DFT results

Formula; Space group; System; Functional; Remark; Result; observed
HfCrN; Cmmm; +1.12% shear strain between [100] and [001]; DFT (PBEsol); -; magnetization M 0.26 μB/atom; -
α-NaAlO2; -; -; DFT (r2SCAN); doubtful; hole effective mass mh* harmonically averaged over directions 2.272 m_0; -
LiPbTiH6; F-43m; +1% biaxial strain in the (001) plane; DFT (PBE); -; "density 4.203 g cm⁻³; mean distance to the closest neighbouring atom 1.933 angstrom; d_min(Li–first shell) 1.882 angstrom; longest Li–X distance (X = first-shell neighbor) 1.934 angstrom; out-of-plane strain ε⊥ for the (001) orientation -0.649 %"; -
cubic SrRuO3; -; -; DFT (PBE); -; magnetization M 0.30 μB/atom; SrRuO3 (orthorhombic perovskite, Pnma): saturation moment per atom 0.28 μB
cubic CsMnF3; -; -; SCAN; -; maximum local spin moment 4.588 μB; ordered moment 4.77 μB (for Mn, 10 K, neutron powder diffraction)
In3NTe3; P-62m; -; PET-OMat-S (machine-learned potential); -; formation enthalpy 0.17 eV/atom; -
Sr2CdReO6; Fm-3m; -; SevenNet-l3i5 (machine-learned potential); -; wavenumber of the lowest-lying optical phonon at the Brillouin zone centre (negative if imaginary) -173.8 cm⁻¹; -
VNbSi2; Pmmm; -; DFT (PBEsol); -; "density 5.897 g cm⁻³; mean distance to the closest neighbouring atom 2.537 angstrom; a 3.383 angstrom; b-axis length 3.781 angstrom; c 4.403 angstrom; ⟨d⟩ from the V site to its 12 NNs 2.738 angstrom"; -
Co2CS; Pmn21; -1.5% biaxial strain in the (010) plane; DFT (LDA); -; electronic density of states near the Fermi level (within about 0.2 eV) 0.727 states/eV per atom; -
InAs; P4/mmm; -; DFT (r2SCAN); -; "density 6.674 g cm⁻³; mean distance to the closest neighbouring atom 2.850 angstrom; a 2.878 angstrom; c 5.701 angstrom; ⟨d⟩ from the As site to its 6 NNs 2.869 angstrom"; InAs (cubic, F-43m): density 5.667 g/cm³ (300 K)
Ga3B3N4P2; P3m1; at 1.5 GPa; rev-vdW-DF2; -; "a 2.807 angstrom; c 20.33 angstrom; density 4.304 g cm⁻³; mean distance to the closest neighbouring atom 1.877 angstrom; d_min(N–first shell) 1.621 angstrom; longest N–X distance (X = first-shell neighbor) 1.866 angstrom"; -
NiTi; P4/mmm; -; DFT (LDA); -; "electronic density of states near the Fermi level (within about 0.2 eV) 1.191 states/eV per atom; avg. Fermi velocity vF 3.619 10⁵ m/s; ΔE relative to the CsCl-type structure 0.38 meV per atom"; -
ZnSiO3; R32; -; DFT (PBE); -; "elastic modulus C33 407.1 GPa; elastic modulus C44 77.69 GPa"; -
Sb2Se2Te; -; sheet, +0.75% uniaxial strain in its plane, at right angles to a shortest lattice vector; r2SCAN+D4; doubtful; hole effective mass mh* harmonically averaged over directions 0.667 m_0; -
PdAg5Sn2; Pmm2; -; DFT (PBE); -; formation enthalpy -0.10 eV/atom; -
Pb2Hg2SeTe3; Pm; -; DFT (PBEsol); -; "density 8.038 g cm⁻³; mean distance to the closest neighbouring atom 2.840 angstrom; a 7.590 angstrom; b-axis length 4.483 angstrom; c 7.756 angstrom; conventional-cell β 90.13 °"; -
alpha-quartz SiO2; P3221; -; MACE-MPA-0 (machine-learned potential); -; mean atomic volume 13.4 Å^3/atom; volume 12.54 Å³/atom (diffraction)
IrPt; Pm-3m; on the lattice of CoPt; PW91; -; "electronic density of states near the Fermi level (within about 0.2 eV) 1.343 states/eV per atom; avg. Fermi velocity vF 3.916 10⁵ m/s"; -
LaBiAl2O6; I-42m; -; LAK; -; electron effective mass m* 0.32 m_0; -
B2 CoTi; -; -; DFT (PBE); -; mean atomic volume 13.2 Å^3/atom; -
CuInBr4; C2/m; at 1.5 GPa; SevenNet-l3i5+D3(BJ) (machine-learned potential); -; mean atomic volume 25.1 Å^3/atom; -
NbSe2; -; sheet; GFN1-xTB (tight binding); without LO-TO splitting; top zone-centre optical mode 266 cm⁻¹; -
W2MoO9; Cmmm; +2% uniaxial strain along [010]; PET-MAD-S 1.6 (machine-learned potential); -; mean atomic volume 15.1 Å^3/atom; -
cubic perovskite BaTiO3; -; at 1.5 GPa; DFT (PBEsol); -; mean atomic volume 12.5 Å^3/atom; BaTiO3 (Pm-3m) at ambient pressure: volume 13.61 Å³/atom (diffraction)